First-principles data

Task: estimate the r2SCAN meta-GGA result for MgCs3Cl5 in I4/mcm.
Answer: mean atomic volume 35 Å³/atom

Task: estimate the r²SCAN+U result for Li3Co2Fe2O8 in C2/m.
Answer: maximum magnetic moment on an individual atom 4.00 Bohr magnetons and magnetization 0.77 T

Task: estimate the r2SCAN meta-GGA result for Re4CoOsIr2 in Amm2.
Answer: bulk modulus B0 374 GPa

Task: estimate the DFT (PBE) result for orthorhombic chromium nitride in Pmmn.
Answer: maximum magnetic moment on an individual atom 2.05 Bohr magnetons, magnetization 0.00 T, Fermi-level spin polarization magnitude 0.0 % and energy change from FM to the most stable non-FM ordering -288 meV per magnetic atom
When CrN (orthorhombic antiferromagnetic, Pnma) is measured, the ordered moment is 2.36 μB (for Cr, neutron diffraction).

Task: estimate the r²SCAN+U result for V2NaCl6 in R3.
Answer: mean atomic volume 22 Å³/atom

Task: estimate the the learned potential PET-MAD, at its own relaxed structure and not DFT's result for Y4Pt4In3 in Pbam.
Answer: V0 (MLIP-relaxed structure) 21.83 Å³/atom, E_f (MLIP energies, MLIP-relaxed geometries) -1.010 eV per atom and formation energy with respect to competing phases, with relaxations and energies from the same ML interatomic potential 160 meV per atom

Q: What does DFT (PBE) give for Bi4K3As3 in P-3?
A: The calculated minimum direct energy gap is 0.89 eV.

Q: What does r2SCAN meta-GGA give for HgBaF4 in I4/mcm?
A: The mean atomic volume is 18 Å³/atom.

Q: What does r2SCAN meta-GGA give for Cs2NiCrS4 in C2?
A: The enthalpy of formation is -1.0 eV per atom.

Q: What does HSE06 hybrid DFT give for GaCaSiN3 in Cc?
A: The magnetic moment is 0.0 Bohr magnetons per atom.

Task: estimate the DFT (PBE) result for InNdTe2 in Fd-3m (non-spin-polarized).
Answer: density 5.91 g cm⁻³

Task: estimate the DFT (PBE) result for Zn2AuPt in P4/mmm.
Answer: density 14.07 g cm⁻³, decomposition energy ΔEd (compound minus competing phases) 14 meV per atom, cohesive energy per atom 3.08 eV per atom and total density of states (TDOS) at EF 0.32 per eV per atom

Task: estimate the r²SCAN+U result for Cr3WO8 in Immm.
Answer: maximum magnetic moment on an individual atom 2.29 Bohr magnetons, magnetization 0.76 T, Fermi-level spin polarization magnitude 100 % and energy change from FM to the most stable non-FM ordering 4.8 meV per magnetic atom

Q: What does r²SCAN+U give for NbFeCl6 in P1?
A: The density is 2.85 g cm⁻³ and the decomposition energy ΔEd (compound minus competing phases) is 30 meV per atom.

Task: estimate the r²SCAN+U+rVV10 result for ferric chloride in Fddd (remark: the magnetic order is undecided).
Answer: maximum magnetic moment on an individual atom 4.06 Bohr magnetons, magnetization 0.63 T and energy change from FM to the most stable non-FM ordering 0.0 meV per magnetic atom
Experiment gives FeCl3 (rhombohedral) an ordered moment of 4.3 μB (for Fe, neutron diffraction).

Q: What does r2SCAN meta-GGA give for VAg2O4 in P-1?
A: The density is 5.05 g cm⁻³, the decomposition energy ΔEd (compound minus competing phases) is 67 meV per atom and the cohesive energy per atom is 4.43 eV per atom.

Task: estimate the r2SCAN meta-GGA result for RbSrRuO4 in P4/nmm.
Answer: enthalpy of formation -1.9 eV per atom

Task: estimate the r²SCAN+rVV10 result for CaP2O4F4 in C2/c.
Answer: enthalpy of formation -2.9 eV per atom

Q: What does r2SCAN meta-GGA give for Nb2B3 in Cmcm?
A: The enthalpy of formation is -0.8 eV per atom.

Q: What does r2SCAN meta-GGA give for LaAcTa2O8 in I-4?
A: The magnetic moment is 0.0 Bohr magnetons per atom.

Task: estimate the r²SCANh result for Lu2Sr2O5 in Cmcm.
Answer: magnetic moment 0.0 Bohr magnetons per atom

Q: What does r²SCANh give for wolframite-type GaTaO4 in P2/c?
A: The mean atomic volume is 11 Å³/atom.

Task: estimate the r²SCAN+U+rVV10 result for VKBr2F2 in P4/mmm.
Answer: mean atomic volume 22 Å³/atom

Q: What does r2SCAN meta-GGA give for Mn3Ca2Sr2O9 in Imm2?
A: The density is 4.77 g cm⁻³, the decomposition energy ΔEd (compound minus competing phases) is 40 meV per atom and the cohesive energy per atom is 5.36 eV per atom.

Q: What does r2SCAN meta-GGA give for gadolinium monosulfide in Fm-3m?
A: The G is 48 GPa and the modulus of elasticity is 123 GPa.

Q: What does r2SCAN meta-GGA give for Dy4MgSb5 in I4/m (remark: 4f moments left out)?
A: The magnetic moment is 0.0 Bohr magnetons per atom.

Q: What does r²SCAN+rVV10 give for cobalt oxide hydroxide in Pmn21 (non-spin-polarized)?
A: The density is 5.66 g cm⁻³ and the cohesive energy per atom is 4.54 eV per atom.
When CoO(OH) (NaHF2 type, R-3m) is measured, the density is 4.92 g/cm³ (X-ray density, X-ray powder diffraction).

Task: estimate the DFT (PBE) result for HfAuGa in P-6m2.
Answer: enthalpy of formation -0.5 eV per atom

Task: estimate the HSE06 hybrid DFT result for silver sulphide in Cmcm.
Answer: calculated minimum direct energy gap 2.11 eV
In experiments on Ag2S (P21/c), the band gap is 0.92 eV.

Q: What does r²SCAN+U give for In3Mn2Li3O8 in R3m?
A: The magnetic moment is 0.0 Bohr magnetons per atom.

Task: estimate the HSE06 hybrid DFT result for AuHg2S2F in C2.
Answer: calculated minimum direct energy gap 2.55 eV

Q: What does r²SCAN+rVV10 give for RhZn in Pm-3m?
A: The mean atomic volume is 13 Å³/atom.